Calculated properties

compound, space group, system, functional, remark, result, measured
C10H20MgO12, P-1, at 0.5 GPa, rVV10, without LO-TO splitting, highest Γ-point phonon frequency 3435 1/cm, -
intermetallic HfNi3, Pmmn, -, DFT-PBEsol, -, bulk modulus B 198 GPa, -
Pb3BeS2Se2, R3m, -, DFT-PBEsol, -, mh* (harmonic average over directions) 0.568 m_0, -
AlInPAs, Pmm2, -, DFT-PBEsol, -, lowest optical phonon frequency at Γ (imaginary shown as negative) 75.76 1/cm, -
lanthanum iron oxide LaFeO3, Imma, -, DFT (LDA), -, average DOS within approximately ±0.2 eV of the Fermi level 0.717 states/eV per atom; spin polarization near the Fermi level -59.75 %; largest local magnetic moment (spin contribution) 2.800 Bohr magnetons, "LaFeO3 (orthorhombic perovskite, Pnma): ordered moment 4.6 μB (for Fe)"
intermetallic Fe3Pd3Ni2, Pmmm, -, EAM (force field), -, isotropic shear modulus μ (Hill approximation) 48.76 GPa; Hill Young's modulus EH 132.7 GPa; ν (Hill average) 0.361; longitudinal sound velocity vl (polycrystalline) 4.790 km/s; transverse elastic wave velocity in the polycrystal 2.236 km/s; elastic-constant Debye temperature TD 319.9 K, -
Cs4Li2PBi, Amm2, -, DFT-r2SCAN, -, average volume per atom 40.6 Å3/atom, -
Ti3Ta3C4, P3m1, -, optPBE-vdW, -, formation energy -0.62 eV per atom, -